DFT results

1. PdTeO$_3$ in P2$_1$/m, H-for-O substitution (3-fold site), 1-in-18 replacement: HISS computed widest gap near the Fermi level 1.816 eV, computed gap between filled and empty levels 1.816 eV, net spin moment of the cell 1 μB, largest spin moment on one atom 0.408 μB
2. potassium indium tungstate (KInW$_2$O$_8$) in P-3m1, neutral O vacancy (3-fold site), periodic cell with 36 atoms: HSE06 hybrid DFT computed widest gap near the Fermi level 4.331 eV, computed gap between filled and empty levels 4.331 eV
3. RbKPb$_2$As$_2$ in P3m1, neutral As vacancy (site 1 of 2), periodic cell with 24 atoms: DFT-LDA computed widest gap near the Fermi level 0.269 eV, computed gap between filled and empty levels 0.000 eV
4. zircon-type scandium vanadate in I4$_1$/amd, Y-for-Sc substitution, 1-in-6 replacement: PBE0 computed widest gap near the Fermi level 4.968 eV, computed gap between filled and empty levels 4.968 eV; vs expt.: undoped ScVO4 (I41/amd): optical gap = 3.49 eV (77 K, lowest band of the luminescence excitation spectrum)
5. AgZn$_3$GaS$_5$ in P1, Au-for-Zn substitution (site 1 of 6), 1-in-12 replacement: DFT (PBEsol) computed widest gap near the Fermi level 1.370 eV, computed gap between filled and empty levels 0.000 eV
6. Ga$_2$Al$_5$As$_2$Sb$_5$ in R3m: DFT (PBEsol) (remark: doubtful: it relaxed to a cell whose proportions differ from the given one's by over 8%) computed widest gap near the Fermi level 0.281 eV, computed gap between filled and empty levels 0.281 eV
7. FrY2F7 in Cmmm, S substituting for F (site 2 of 3), 1 in 21: DD-PBE0 (remark: doubtful) computed widest gap near the Fermi level 4.910 eV
8. MgZn3Sn2O8 in Imm2: HISS computed widest gap near the Fermi level 4.042 eV, computed gap between filled and empty levels 4.042 eV
9. CsRbCa$_2$Bi$_2$ in P4mm, neutral Rb vacancy, periodic cell with 24 atoms: SOGGA11-X (remark: doubtful: the result may have an error that comes from the set-up or the analysis) computed widest gap near the Fermi level 1.709 eV
10. skippenite (Bi2Se2Te) in R-3m: DD-r2SCANH computed widest gap near the Fermi level 1.255 eV, computed gap between filled and empty levels 1.255 eV; vs expt.: Bi2Se2Te (alloy, R-3m): band gap = 0.25 eV (ARPES at 10-80 K)
11. Al$_6$Ge$_5$ in R-3c, Zn-for-Ge substitution (4-fold site), 1-in-30 replacement: HSE06 hybrid DFT (remark: doubtful) computed widest gap near the Fermi level 0.279 eV
12. Zr$_2$TiGeO$_8$ in Imm2, neutral Li at an interstitial site, periodic cell with 36 atoms: r2SCAN meta-GGA computed widest gap near the Fermi level 2.813 eV, computed gap between filled and empty levels 0.000 eV